YbNiH6 (space group No. 166) by r²SCAN (remark: the magnetic order is undecided) => max. atomic moment 0.19 μB, μ0M 0.01 T, abs(P(EF)) 78 %, FM stabilisation energy against the most favourable competing order 4 meV per magnetic atom
LiNi6CoO8 (space group No. 225) by r²SCAN+U => mass density 6.34 g/cm^3
La5NiSn2 (space group No. 69) by r²SCAN => formation energy -0.59 eV/atom
Fe3O4 (triiron tetraoxide) (space group No. 74) by HSE => Heyd–Scuseria–Ernzerhof (HSE06) energy gap Eg 0.81 eV
B3Se2S3I (space group No. 62), nonmagnetic calculation by r²SCAN+rVV10 => mass density 3.03 g/cm^3, cohesive energy (E_coh) 4.18 eV/atom
Eu2CoO4 (space group No. 139) by r²SCAN+rVV10 => B0 180 GPa
Ti3Sn2O8 (space group No. 166) by r²SCAN+rVV10 => net magnetization 0.00 Bohr magnetons per atom
CsHg(PO4)Xe (space group No. 5) by r²SCAN+rVV10 => V/N 23.3 Å³ per atom
CuFe2CrS5 (space group P21/m) by r²SCAN => mass density 3.79 g/cm^3, signed distance to the hull of all other phases (positive above) 35 meV/atom, cohesive energy (E_coh) 4.16 eV/atom
Mn4Ni3CuAs4 (space group No. 215) by r²SCAN => net magnetization 1.42 Bohr magnetons per atom
FeOF (iron(III) oxyfluoride) (space group No. 74) by r²SCAN+U => mass density 1.96 g/cm^3, signed distance to the hull of all other phases (positive above) 247 meV/atom [experimental value: FeOF (rutile, P42/mnm): density 4.56 g/cm³ (X-ray density, X-ray cell)]
HfIrSi (space group No. 198) by GGA-PBE => calculated E_gap 0.00 eV [experimental value: HfIrSi (C37 (Co2Si type), Pnma): band gap 0 eV (a metal, no gap)]
BaSb2O4 (space group No. 15) by r²SCAN => V/N 17.7 Å³ per atom
RbCr3As3 (space group No. 11) by r²SCAN+rVV10 => net magnetization 0.34 Bohr magnetons per atom
Sc2Zr3Si4 (space group No. 14) by GGA-PBE => mass density 4.62 g/cm^3, signed distance to the hull of all other phases (positive above) 34 meV/atom, cohesive energy (E_coh) 5.85 eV/atom, N(EF) 0.68 per eV per atom
LiBS2O8 (space group C2) by r²SCAN => formation energy -1.75 eV/atom
double perovskite Ba2LuNbO6 by HSE => calculated E_gap 4.54 eV
Cs2RbLuCl6 (space group Fm-3m) by r²SCAN0 => formation energy -2.49 eV/atom
Au2SiS4 (space group No. 10) by r²SCAN+rVV10 => mass density 5.32 g/cm^3, signed distance to the hull of all other phases (positive above) 85 meV/atom, cohesive energy (E_coh) 3.82 eV/atom
MnBrCl (space group No. 31) by r²SCAN+U => formation energy -1.42 eV/atom
Ba2LaBiO6 (space group No. 148) by r²SCANh => V/N 16.9 Å³ per atom
SrHBr (strontium hydride bromide) (space group No. 129) by the RPA on the volume (on PBEsol's orbitals) => RPA atomic volume 21.23 Å³ per atom [experimental value: volume 21.99 Å³/atom (diffraction)]
LiMgP (space group P63mc) by r²SCANh => formation energy -0.82 eV/atom
Ta2B2Sb (space group No. 127) by GGA-PBE => net magnetization 0.00 Bohr magnetons per atom
Ba2AgReO6 (space group Fm-3m) by DD-r²SCANH with spin-orbit coupling => Eg^dir − Eg (DD-r2SCANH) 0.09 eV
delafossite copper(I) ferrite (space group No. 166) by HSE => calculated E_gap 1.93 eV [experimental value: band gap 1.5 eV (delafossite)]
η-TiNi3 (space group No. 194) by r²SCAN => V/N 11.4 Å³ per atom [experimental value: volume 11.67 Å³/atom (diffraction)]
MgIn3 (space group Pm-3m) by GGA-PBE => mass density 6.03 g/cm^3, signed distance to the hull of all other phases (positive above) 2 meV/atom, cohesive energy (E_coh) 2.16 eV/atom, N(EF) 0.35 per eV per atom
Tl3AsS3 (space group No. 161) by r²SCAN+rVV10 => net magnetization 0.00 Bohr magnetons per atom
Gd3MgH8 (space group Pm-3m) by r²SCAN => calculated E_gap 0.00 eV
CsNaAgF6 (space group No. 129) by r²SCAN => V/N 19.2 Å³ per atom
RbBiFe2O5 (space group P2/c) by r²SCAN+U => mass density 5.86 g/cm^3, signed distance to the hull of all other phases (positive above) -13 meV/atom